Calculated properties

Crystal  Space group  Method  Remark  Formation energy per atom [eV/atom]  expt.
In2SnSe  I-42d  r2SCAN+D3(BJ)  -  -0.29  -
Ga2SbBi  I-42d  PBEsol+D3  doubtful: it includes the strain energy of another functional's geometry  -0.04  -
Hf2SnS2Se4  P3m1  DFT-LDA  doubtful: it includes the strain energy of another functional's geometry  -1.07  -
VMo2Co9  P-3m1  optB86b-vdW  doubtful: it includes the strain energy of another functional's geometry  -0.10  -
Ge2Si  P-62m  r2SCAN meta-GGA  -  0.60  -
Ca6AgAuSn4  I4/mmm  SOGGA  doubtful: it includes the strain energy of another functional's geometry  -0.62  -
CdF2  Pnma  DFT-LDA  doubtful: it includes the strain energy of another functional's geometry  -2.31  CdF2 (Fm-3m): formation enthalpy = -700 kJ/mol (298 K, thermochemical tables)
InSbO2  P6_3/mmc  SCAN  -  -1.36  -